Simulation summary

compound; symmetry; system; theory; remark; result; experiment
C7H4BrNO; P21; -; r2SCAN+D3(BJ)-ATM; -; volume 11.6 Å³ per atom; volume 11.71 Å³/atom (100 K, diffraction)
NaSrSbCl6; P312, trigonal; on the lattice of NaCaSbCl6; DD-RSH-CAM; -; calculated smallest direct gap 5.404 eV; -
TaPd2In; P4/mmm, tetragonal; -; HSE12s; doubtful: the cell is unstable against strain in DFT; bulk modulus 151 GPa; -
scheelite YNbO4; -; -1% biaxial strain in the (001) plane; DFT (PBEsol); -; "hole mass (harmonic mean over directions) 1.885 m_e; median energy of the optical transitions 7.937 eV; energy relative to the unstrained cell 2.911 meV/atom; mean in-plane stress, positive in tension -3.581 GPa"; -
VAg3; Pm-3m, cubic; -; HSE06 hybrid DFT; -; net magnetic moment 0.94 μB per atom; -
BeCd5S4Te2; P3m1; -; HSEsol; -; calculated band gap 0.54 eV; -
CeCO; C2/m; -; r2SCAN meta-GGA; -; volume 14.8 Å³ per atom; -
CdZn4S2Se3; Imm2, orthorhombic; -3% biaxial strain in the (100) plane, other dimensions held; r2SCAN meta-GGA; -; "hole mass (harmonic mean over directions) 0.335 m_e; mean in-plane stress, positive in tension -5.330 GPa"; -
TiCo6Si5; Cmmm; at 3 GPa; r2SCAN meta-GGA; doubtful; volume 10.8 Å³ per atom; -
V3FeCo4; I4/mmm, tetragonal; at 2.5 GPa; DFT (PBEsol); -; "density of states within about 0.4 eV of the Fermi level 1.106 states/eV per atom; largest spin moment on one atom 1.149 μB"; -
CoCu3; P4/nmm, tetragonal; -; r2SCAN+rVV10; -; "density of states within about 0.2 eV of the Fermi level 0.411 states/eV per atom; spin polarisation near the Fermi level -34.84 %"; -
Sc3InAlN5; R3m; -; PET-MAD-S 1.6 (machine-learned potential); -; "shear modulus (Hill average) 137.0 GPa; Young's modulus (Hill average) 337.4 GPa; elastic constant C11 412.7 GPa; elastic constant C12 124.5 GPa; elastic constant C13 92.37 GPa; elastic constant C33 439.5 GPa"; -
TaW4Cr4; I4/mmm; -; HSEsol; -; calculated band gap 0.00 eV; -
Ta3Sn; Pm-3n, cubic; -1% biaxial strain in the (110) plane; DFT (PBEsol); -; "density of states within about 0.2 eV of the Fermi level 1.101 states/eV per atom; energy relative to the unstrained cell 2.397 meV/atom; mean in-plane stress, positive in tension -1.919 GPa"; -
Mo4SiGe; Pmc21, orthorhombic; -; DFT (PBEsol); -; formation energy -0.08 eV per atom; -
LiZrNiIn; P4/nmm; -; r2SCAN meta-GGA; -; density of states within about 0.2 eV of the Fermi level 0.427 states/eV per atom; -
RuIr2AgCu4; R-3m; -; DFT (PBEsol); -; formation energy 0.32 eV per atom; -
UCoGa5; P4/mmm, tetragonal; +3% uniaxial strain along [001], other dimensions held; MS-B86bl; -; density of states within about 0.2 eV of the Fermi level 0.742 states/eV per atom; -
YLuTi2O6; P-3m1, trigonal; -; r2SCAN meta-GGA; -; formation energy -3.51 eV per atom; -
Ba2Ir3O8; C2/m, monoclinic; +1.2% biaxial strain in the (001) plane; r2SCAN meta-GGA; -; "longest distance from Ir to its first shell of neighbours 2.108 Å; strain normal to the (001) plane -1.201 %"; -
Zr3Ge; Pm-3n; -; DFT (PBEsol); -; volume 19.8 Å³ per atom; -
Pt3SeS3Te2; P3m1, trigonal; P3m1 order with 67% unlike pairs; PET-OMAD-S (machine-learned potential); doubtful: it includes the strain energy of another functional's geometry; energy relative to the P3m1 order with 33% unlike pairs -2.702 meV/atom; -
V2Se3; R-3c; -; mBEEF; -; formation energy -0.58 eV per atom; -
C18H10S4; P-1, triclinic; -; DD-RSH-CAM; -; calculated smallest direct gap 2.191 eV; -